Calculated properties

[a learned potential, harmonic, on a structure that the potential relaxed and DFT didn't] perovskite RbVF₃, element: V: minimum optical mode frequency at Γ from a machine-learning force field (MLFF, imaginary modes negative) = 121 1/cm, ML-potential frequency of the top Gamma-point phonon excluding the LO shift = 464 1/cm, lowest vibrational wavenumber among modes that double the unit cell (machine-learned force field, negative when imaginary) = 84 1/cm, largest imaginary phonon frequency from a machine-learning potential (given as negative, 0 if none) = 0 1/cm, upper limit of the phonon spectrum predicted by an ML potential = 523 1/cm, MLIP-predicted mean phonon wavenumber = 234 1/cm
[r²SCAN+U+rVV10] CsCoCl₄ (space group I4₁/a): max. atomic moment = 2.86 μB, spontaneous magnetization = 0.00 T, FM stabilisation energy against the most favourable competing order = -4 meV per magnetic atom
[DFT-PBE] NaSeCN (space group Pnma): net magnetic moment μ = 0.00 μB per atom
[DFT-HSE06] RbTiCuAs₂ (space group I4̄m2): calculated band gap = 1.03 eV
[DFT-r2SCAN] Ni₃PtGa₄ (space group R3): net magnetic moment μ = 0.00 μB per atom
[DFT-r2SCAN] Mg₂GaB₂ (space group R3̄m): net magnetic moment μ = 0.00 μB per atom
[DFT-r2SCAN] CsK₂CuO₂ (space group P4₂/m): net magnetic moment μ = 0.00 μB per atom
[r²SCANh] Mg₂ZnBe₂Se₅ (space group C2): calculated smallest direct band-gap energy Eg,dir = 3.93 eV, ρ = 4.06 g/cc, ΔE vs. competing phases = 41 meV per atom
[DFT-r2SCAN] KRuO₂(OH) (space group I4₁/amd): net magnetic moment μ = 0.00 μB per atom
[DFT-r2SCAN] BaFeO3 (space group I4/mmm): volume per atom = 12.4 A^3/atom; vs lab value: BaFeO3 (R3m): volume 13.08 Å³/atom (293 K, diffraction)
[DFT-r2SCAN] TiFeBe4 (space group F-43m): max. atomic moment = 1.17 μB, spontaneous magnetization = 0.00 T, spin polarization ratio at the Fermi energy (absolute value) = 99 %
[r²SCAN+rVV10] PdCl2 (space group Immm): ρ = 4.28 g/cc, ΔE vs. competing phases = 44 meV per atom, energy of cohesion = 3.00 eV atom⁻¹; vs lab value: PdCl2 (orthorhombic, Pnnm): density 4 g/cm³ (291 K); PdCl2 (phase not stated): cohesive energy 2.83 eV per atom (heats of formation)
[DFT-r2SCAN] KNaFeO(PO₄) (space group P2₁/m): max. atomic moment = 3.52 μB, spontaneous magnetization = 0.00 T, FM stabilisation energy against the most favourable competing order = -327 meV per magnetic atom
[DFT-r2SCAN] CsIO₄ (space group I4₁/amd): ρ = 3.59 g/cc, ΔE vs. competing phases = 141 meV per atom, energy of cohesion = 2.93 eV atom⁻¹; vs lab value: CsIO4 (H0_4, Pnma): density 4.259 g/cm³
[DFT-r2SCAN] Sr₃GeO₅ (space group I4cm): formation energy from the elements = -2.77 eV atom⁻¹
[r²SCAN+rVV10] HgCdAsI (space group P2/m): volume per atom = 33.0 A^3/atom